Calculated properties

Formula	Space group	System	experiment	Method	Magnetic moment [μB/atom]
rhombohedral Eu2Fe17C3	R-3m	-	-	PBE+U	0.96
FePdAgIn	F-43m	-	-	DFT (PBE)	0.77
FePb2TaO6	C2/m	-	-	PBEsol+U	0.50
cubic Ni2MnIn	Fm-3m	(001) in-plane biaxial strain of -0.8%	unstrained Ni2MnIn (Fm-3m): saturation moment per atom = 1.1 μB (powder, ground-state spontaneous magnetisation)	DFT (PBE)	1.06